{"compound": "AlIn2BAs4", "space_group": "Amm2, #38", "system": "+0.75% biaxial strain in the (001) plane", "method": "MACE-MPA-0+D3(BJ) (machine-learned potential)", "min. optical phonon freq. at Γ (imag. as negative) [1/cm]": 49.94}
{"compound": "SiC", "space_group": "I2_12_12_1, #24", "method": "DFT-PBEsol", "theoretical bandgap energy [eV]": 0.0, "experiment": "SiC (6H, P63mc): band gap = 2.9 eV (300 K, indirect)"}
{"compound": "W3Ta", "space_group": "R-3m", "method": "DFT (r2SCAN)", "calculated density [g/cc]": 18.65, "mean nearest-neighbour distance [angstrom]": 2.766, "lattice constant a [angstrom]": 4.518, "c-axis length [angstrom]": 11.06, "mean bond length between the Ta site and its 8 nearest neighbours [angstrom]": 2.767}
{"compound": "AlCaSi", "space_group": "P4/nmm, #129", "method": "DFT (r2SCAN)", "intrinsic resistivity at 300 K [micro-ohm cm]": 27}
{"compound": "ordered InP0.4As0.2Sb0.4", "space_group": "R3m, #160", "method": "MACE-MPA-0 (machine-learned potential)", "volume [Å^3/atom]": 31}
{"compound": "wurtzite ZnSe", "space_group": "P63mc", "system": "+2% biaxial strain in the (11-20) plane", "method": "DFT-PBEsol", "volume [Å^3/atom]": 23, "experiment": "unstrained ZnSe (P63mc): volume = 22.39 Å³/atom (diffraction)"}
{"compound": "Pb2Fe", "space_group": "Fmmm, #69", "method": "DFT (LDA)", "formation enthalpy [eV atom⁻¹]": 0.3}
{"compound": "Ti6C3N2", "space_group": "C2/m, #12", "method": "DFT-PBEsol", "elastic Debye temperature θ_D [K]": 875.2}
{"compound": "YSbS3", "space_group": "P2_1/m, #11", "method": "DFT-PBEsol", "remark": "doubtful", "ε(0)": 29}
{"compound": "ordered TiNb0.5Ta1.5N3", "space_group": "R3, #146", "method": "MS-PBEl", "electronic density of states near the Fermi level (within about 0.4 eV) [states/eV per atom]": 0.382}
{"compound": "MgCrTeO6", "space_group": "P312", "method": "hybrid DFT (HSE06)", "highest spin magnetic moment among all atomic sites [Bohr magnetons]": 1.785}
{"compound": "GaHf2Sb3", "space_group": "P-4m2, #115", "system": "at 3 GPa", "method": "SevenNet-0 (machine-learned potential)", "volume [Å^3/atom]": 22}
{"compound": "In4Sc3Y", "space_group": "I4/mmm, #139", "method": "SevenNet-l3i5 (machine-learned potential)", "volume [Å^3/atom]": 24}
{"compound": "8H-ZnS", "space_group": "P63mc", "method": "HISS", "volume [Å^3/atom]": 20, "experiment": "volume = 19.71 Å³/atom (8-layer polytype, diffraction)"}
{"compound": "YNa3O3", "space_group": "Pm-3m, #221", "method": "DFT (LDA)", "theoretical bandgap energy [eV]": 1.7}
{"compound": "AlScF6", "space_group": "Fm-3m, #225", "method": "hybrid DFT (HSE06)", "volume [Å^3/atom]": 14}
{"compound": "Ti4Pt4In2BiSb", "space_group": "I-4", "method": "DFT (r2SCAN)", "remark": "without LO-TO splitting", "top zone-centre optical mode [1/cm]": 259}
{"compound": "PdRaF6", "space_group": "R-3m, #166", "method": "DFT-PBEsol", "compression modulus [GPa]": 50}
{"compound": "ordered Ta0.5Nb0.5Cr2C2N", "space_group": "Imm2, #44", "method": "DFT-PBEsol", "longitudinal sound speed in the polycrystalline material [km s⁻¹]": 8.732, "shear sound speed (polycrystalline) [km s⁻¹]": 5.189, "elastic Debye temperature θ_D [K]": 821.9}
{"compound": "Nb3ZrC3", "space_group": "R3m, #160", "system": "at 3 GPa", "method": "optB86b-vdW", "remark": "doubtful: the average over energy may be far from the value at the Fermi level itself, and can even change the other way", "electronic density of states near the Fermi level (within about 0.2 eV) [states/eV per atom]": 0.638}
{"compound": "WMoBaK2O8", "space_group": "R3m, #160", "method": "optB86b-vdW", "remark": "doubtful", "m_e* [m_e]": 4.35}
{"compound": "WFeSr2O6", "space_group": "Fm-3m, #225", "method": "DFT (r2SCAN)", "min. optical phonon freq. at Γ (imag. as negative) [1/cm]": -102.3}
{"compound": "Co2RuGeSi2", "space_group": "P4mm, #99", "method": "DFT (r2SCAN)", "formation enthalpy [eV atom⁻¹]": -0.3}
{"compound": "AgPbSeF", "space_group": "P4/nmm", "method": "DFT-PBEsol", "volume [Å^3/atom]": 20}